DFT results

| Compound | Space group | Case | Theory | Volume [Å³/atom] | experiment |
|---|---|---|---|---|---|
| SnGe3O6 | R3 | - | optPBE-vdW | 15 | - |
| ScCsMo2O8 | P-3m1 | - | HSE06 hybrid DFT | 20 | - |
| Nb3Mo3PbGe | R3 | +1% uniaxial strain along [0001] | r2SCAN meta-GGA | 17 | - |
| rock-salt YSe | Fm-3m | - | r2SCAN meta-GGA | 24 | volume 23.76 Å³/atom (diffraction) |
| NaSrHfNbO6 | F-43m | - | GGA-PBEsol | 13 | - |
| NiCu6 | R-3 | - | HSE06 hybrid DFT | 12 | - |
| Ta2CoAl3 | P6_3/mmc | - | GGA-PBEsol | 14 | - |
| M-type LuTaO4 | C2/c | - | PET-OMat-S (machine-learned potential) | 12 | LuTaO4 (P2/c): volume 11.92 Å³/atom (diffraction) |